DFT results

## ScCu4In (F-43m), +1.6% uniaxial deformation along [001]
r2SCAN results
mass per unit volume: 7.917 g/cm^3
avg. NN distance rNN: 2.610 Å
d_min(In–first shell): 2.897 Å
longest In–neighbour distance in the first coordination sphere: 3.044 Å
mean ε_trans: -0.473 %

## La2CaTiO6 (R-3)
HSE06 results
mass per unit volume: 5.639 g/cm^3
avg. NN distance rNN: 2.075 Å
a-axis lattice constant: 5.851 Å
c: 13.76 Å
avg. NN distance at the Ca site (6 neighbors): 2.290 Å

## In3P2As (Imm2)
r2SCAN results
mass per unit volume: 5.004 g/cm^3
avg. NN distance rNN: 2.570 Å
a-axis lattice constant: 4.224 Å
b: 12.67 Å
c: 5.969 Å
avg. NN distance at the In site (4 neighbors): 2.586 Å

## Mn3Ir (Pm-3m)
PBEsol results
mass per unit volume: 13.01 g/cm^3
avg. NN distance rNN: 2.526 Å
a-axis lattice constant: 3.572 Å
avg. NN distance at the Ir site (12 neighbors): 2.526 Å
experimental value: a = 3.77 Å; Mn3Ir (L12 (AuCu3 type), Pm-3m): density = 11070 kg/m³, or 11.07 g/cm³

## Mo3Ag (Pm-3n)
PBEsol results
mass per unit volume: 10.62 g/cm^3
avg. NN distance rNN: 2.565 Å
a-axis lattice constant: 4.984 Å
avg. NN distance at the Ag site (12 neighbors): 2.786 Å

## Ba3Ti2Se6 (I4/mmm)
PBEsol results
mass per unit volume: 5.304 g/cm^3
avg. NN distance rNN: 2.671 Å
a-axis lattice constant: 4.937 Å
c: 25.21 Å
mean first-shell distance ⟨R⟩ for the Se site: 2.492 Å

## Cd4SnTe5 (R3m)
HSE06 results
mass per unit volume: 5.372 g/cm^3
avg. NN distance rNN: 2.862 Å
a-axis lattice constant: 4.644 Å
c: 59.89 Å
avg. NN distance at the Sn site (4 neighbors): 3.118 Å

## Sc2MgO4 (R3m)
HSE06 results
mass per unit volume: 3.470 g/cm^3
avg. NN distance rNN: 2.018 Å
a-axis lattice constant: 3.390 Å
c: 25.71 Å
avg. NN distance at the Mg site (4 neighbors): 2.001 Å

## Y6O (P-31m)
r2SCAN results
mass per unit volume: 4.674 g/cm^3
avg. NN distance rNN: 2.448 Å
a-axis lattice constant: 6.292 Å
c: 5.693 Å
mean first-shell distance ⟨R⟩ for the Y site: 2.448 Å

## La2CaAl (P4/mmm)
r2SCAN results
mass per unit volume: 4.108 g/cm^3
avg. NN distance rNN: 3.373 Å
avg. NN distance at the La site (13 neighbors): 3.701 Å

## In3Al2NSb4 (R3m)
r2SCAN results
mass per unit volume: 5.221 g/cm^3
avg. NN distance rNN: 2.516 Å
a-axis lattice constant: 4.324 Å
c: 53.01 Å
avg. NN distance at the N site (4 neighbors): 2.368 Å

## barium orthosilicate (Ba2SiO4) (Fddd)
r2SCAN results
mass per unit volume: 4.978 g/cm^3
avg. NN distance rNN: 1.938 Å
a-axis lattice constant: 6.718 Å
b: 10.59 Å
c: 13.75 Å
avg. NN distance at the Ba site (6 neighbors): 2.695 Å
experimental value: Ba2SiO4 (Pnma): density = 5.4 g/cm³

## Sr6SbAs2Br3 (C2/m)
r2SCAN results
mass per unit volume: 4.152 g/cm^3
avg. NN distance rNN: 3.146 Å
a-axis lattice constant: 8.029 Å
b: 13.91 Å
c: 7.890 Å
angle between the a and c axes of the conventional cell: 109.8 °

## Ga2Sc3N5 (R3m)
r2SCAN results
mass per unit volume: 4.323 g/cm^3
avg. NN distance rNN: 2.010 Å
a-axis lattice constant: 3.340 Å
c: 41.08 Å
avg. NN distance at the Sc site (4 neighbors): 2.077 Å

## PbSnSeTe (P21/m)
HSE06 results
mass per unit volume: 7.184 g/cm^3
avg. NN distance rNN: 3.058 Å
a-axis lattice constant: 7.668 Å
b: 4.430 Å
c: 7.687 Å
angle between the a and c axes of the conventional cell: 109.5 °

## InSe (Pnnm)
r2SCAN results
mass per unit volume: 5.809 g/cm^3
avg. NN distance rNN: 2.648 Å
a-axis lattice constant: 4.851 Å
b: 11.04 Å
c: 4.137 Å
avg. NN distance at the Se site (3 neighbors): 2.675 Å
experimental value: InSe (phase not stated): density = 5.55 g/cm³

## Cd3SnSe4 (I-42m)
HSE06 results
mass per unit volume: 5.133 g/cm^3
avg. NN distance rNN: 2.698 Å
a-axis lattice constant: 6.308 Å
c: 12.55 Å
avg. NN distance at the Sn site (4 neighbors): 2.893 Å

## ScZrTi2Bi2 (I4mm)
r2SCAN results
mass per unit volume: 8.216 g/cm^3
avg. NN distance rNN: 2.921 Å
a-axis lattice constant: 4.068 Å
c: 15.88 Å
avg. NN distance at the Bi site (9 neighbors): 2.953 Å

## ZnLa2SiO6 (R-3)
r2SCAN results
mass per unit volume: 6.896 g/cm^3
avg. NN distance rNN: 1.957 Å
a-axis lattice constant: 5.443 Å
c: 13.16 Å
avg. NN distance at the Zn site (6 neighbors): 2.072 Å

## Sc4Fe3RuIn4 (Imm2)
PBEsol results
mass per unit volume: 7.263 g/cm^3
avg. NN distance rNN: 2.716 Å
a-axis lattice constant: 4.668 Å
b: 9.338 Å
c: 9.523 Å
mean Ru–neighbor distance (14 nearest neighbors): 2.991 Å

## MoIr2Si2 (P-3m1)
r2SCAN results
mass per unit volume: 12.11 g/cm^3
avg. NN distance rNN: 2.449 Å
a-axis lattice constant: 4.085 Å
c: 5.090 Å
avg. NN distance at the Mo site (6 neighbors): 2.588 Å

## La2SeO (P4/mmm)
PBEsol results
mass per unit volume: 6.823 g/cm^3
avg. NN distance rNN: 2.830 Å
mean Se–neighbor distance (6 nearest neighbors): 2.831 Å
mean O–neighbor distance (6 nearest neighbors): 2.831 Å

## SrCu2Te2 (I4/mmm)
HSE06 results
mass per unit volume: 6.264 g/cm^3
avg. NN distance rNN: 2.847 Å
a-axis lattice constant: 4.189 Å
c: 14.20 Å
avg. NN distance at the Te site (4 neighbors): 2.683 Å

## Mg3HgS2SeTe (Cm)
r2SCAN results
mass per unit volume: 4.200 g/cm^3
avg. NN distance rNN: 2.531 Å
a-axis lattice constant: 15.55 Å
b: 4.272 Å
c: 7.302 Å
angle between the a and c axes of the conventional cell: 117.5 °